DFT (PBE) gives Li2PbTeO6 in R3 a formation energy from the elements of -1.33 eV/atom.
DFT (r2SCAN) gives tetragonal Hg₅Se₄Te in I4̄m2, no. 119 a formation energy from the elements of -0.22 eV/atom.
vdW-DF predicts that Pt2LaZn in P4/mmm (remark: doubtful: it includes the strain energy of another functional's geometry) has a formation energy from the elements of -0.73 eV/atom.
rSCAN predicts that tetragonal CaZn₂Ga₂ in P4/nmm, no. 129 (remark: doubtful: it includes the strain energy of another functional's geometry) has a formation energy from the elements of -0.38 eV/atom.
DFT (PBEsol) gives wurtzite ZnSe in P6₃mc, no. 186 a formation energy from the elements of -0.66 eV/atom. As measured, ZnSe (F-43m) has a formation enthalpy of -163 kJ/mol.
DFT (PBEsol) gives TiSb in F-43m a formation energy from the elements of 0.31 eV/atom. Experimentally, TiSb (P63/mmc) has a formation enthalpy of -126.6 kJ/mol (powder, 298 K, high-temperature direct synthesis calorimetry).
r2SCAN+rVV10 gives rhombohedral SnBiSbTe₄ in R3m, no. 160 (remark: doubtful: it includes the strain energy of another functional's geometry) a formation energy from the elements of -0.21 eV/atom.
r2SCAN+D3(BJ)-ATM+SOC gives orthorhombic WMo₃S₈ in Pmm2, no. 25 (remark: doubtful: it includes the strain energy of another functional's geometry) a formation energy from the elements of -1.03 eV/atom.
DFT (PBEsol) gives Fe9NiPd2 in P4/mmm a formation energy from the elements of 0.08 eV/atom.
DFT (PBEsol) gives orthorhombic In₃GaP₃As in Pmm2, no. 25 a formation energy from the elements of -0.23 eV/atom.
rSCAN predicts that fluorite-type SnO₂ (remark: doubtful: it includes the strain energy of another functional's geometry) has a formation energy from the elements of -1.64 eV/atom. Experimentally, SnO2 (rutile, P42/mnm) has a formation enthalpy of -138.8 kcal/mol.
DFT (PBE) gives hexagonal La₂YAlO₆ in P6̄m2, no. 187 a formation energy from the elements of -3.30 eV/atom.